1. cubic Ta3Ir in Pm-3n: r²SCAN bulk modulus 260 GPa
2. RbCdAsBr3Cl3 in P1: r²SCAN bulk modulus 15 GPa
3. tetragonal CaHfSb in P4/nmm: PET-OMAD-S (machine-learned potential) bulk modulus 61 GPa
4. trigonal LaSnSbO6 in P312: PBEsol bulk modulus 136 GPa
5. orthorhombic Nb3Mo5 in Fmmm: PBEsol bulk modulus 246 GPa
6. orthorhombic Ti3Al in Pmmn: r²SCAN bulk modulus 123 GPa [expt.: Ti3Al (P63/mmc): bulk modulus 113 GPa]
7. monoclinic K2CdBr2Cl2 in C2/m: vdW-DF2 bulk modulus 19 GPa
8. Nb2TaC3 in Immm: PBEsol bulk modulus 329 GPa